First-principles data

HfTa<sub>2</sub>N (space group P4/nmm), external pressure of 6 GPa by r2SCAN -> volume 14.7 Å³/atom
α′-Ag<sub>3</sub>In, -0.5% [111] uniaxial strain by HSE06 (remark: doubtful: the k-mesh, or the interpolation on it, may be too coarse) -> volume 18.6 Å³/atom; vs experiment: unstrained Ag3In (Pm-3m): volume = 17.79 Å³/atom (diffraction)
RuN<sub>2</sub> (space group Pnnm) by SevenNet-l3i5 (machine-learned potential) -> volume 9.2 Å³/atom
ScIn<sub>2</sub>AlN<sub>4</sub> (space group Pmm2) by HSE06 -> volume 11.2 Å³/atom